First-principles data

tetragonal SnScSe2I (space group I-4m2); revPBE; mean electron mass 0.24 m_e
orthorhombic Ni5Co3B4 (space group Amm2), -3% (001) biaxial strain, out-of-plane dimension fixed; PBEsol; net moment 0.12 μB/atom
rutile TiO2 (space group P42/mnm), -1.5% biaxial strain in the (100) plane; optB86b-vdW; volume 10.4 Å³/atom; vs expt.: unstrained TiO2 (P42/mnm): volume = 10.39 Å³/atom (300 K, diffraction)
hexagonal Al3InC3 (space group P-6m2), -1% [0001] uniaxial strain; PW91; density of states within about 0.2 eV of the Fermi level 0.235 states/eV per atom
half-Heusler BiPtLu (space group F-43m); RPBE+U; density of states within about 0.2 eV of the Fermi level 0.088 states/eV per atom
hexagonal Co6WTa (space group P-6m2), +1% (10-10) biaxial strain; PBE; volume 11.9 Å³/atom
tetragonal SnTiPb2O6 (space group P4/mmm), fixed Ba2TiSnO6 cell; PBE0; calculated smallest direct gap 3.778 eV
alpha-quartz germanium oxide, -1% (10-10) biaxial strain; HSE06@PBE; calculated smallest direct gap 5.130 eV; vs expt.: unstrained GeO2 (hexagonal, quartz type, P3121): band gap = 6.6 eV
Cu2Al2SSe3 (space group C2); PBE; mean electron mass 0.14 m_e
hexagonal TaPbTe3 (space group P6_3/mmc); SCAN; density of states within about 0.2 eV of the Fermi level 0.561 states/eV per atom
rhombohedral In2SeS (space group R3m); PBEsol+D3(BJ); volume 26.7 Å³/atom
tetragonal CoMnSrAs2 (space group I-4m2); PBEsol; energy of formation -0.61 eV/atom
tetragonal SnZn4Ni5 (space group P4/mmm); PBE; energy of formation -0.18 eV/atom
hexagonal VMo2SnS8 (space group P-6m2); SevenNet-l3i5 (machine-learned potential) (remark: doubtful: it includes the strain energy of another functional's geometry); energy of formation -0.59 eV/atom
epsilon-titanium(II) hydride (space group I4/mmm), +0.8% (001) biaxial strain; vdW-DF2 (remark: without LO-TO splitting); top optical phonon 1350 cm-1
WMo3S8 (space group Pmm2), +3% biaxial strain in the (010) plane, other dimensions held; r²SCAN+rVV10; hole mass (harmonic mean over directions) 0.656 m_e; energy relative to the unstrained cell 27.88 meV/atom; mean in-plane stress, positive in tension 7.967 GPa
tetragonal VTaO5 (space group I4mm); PBE; energy of formation -2.41 eV/atom
trigonal Te (space group P3121), +1.5% shear strain between [1-100] and [11-20]; PBE+D3(BJ); lowest optical phonon at the zone centre (negative if imaginary) 79.99 cm⁻¹
Ga6AlP3As4 (space group R3m); PBEsol; energy of formation -0.36 eV/atom
hexagonal Y4As2Te3 (space group P-6m2); r2SCAN; volume 31.8 Å³/atom
trigonal Al3In2BN6 (space group P3m1); PBE (remark: doubtful: the gap is so narrow that the bands may be inverted); mean electron mass 0.19 m_e
SnGeBi4Te8, freestanding sheet; WC; ionization energy 4.93 eV
HfTaC2 (space group R-3m); PBEsol; density of states within about 0.2 eV of the Fermi level 0.278 states/eV per atom; mean Fermi velocity 7.467 10⁵ m/s
trigonal GaCu2ScO4 (space group P-3m1), +1.5% (0001) biaxial strain; PBE (remark: without LO-TO splitting); top optical phonon 709 cm-1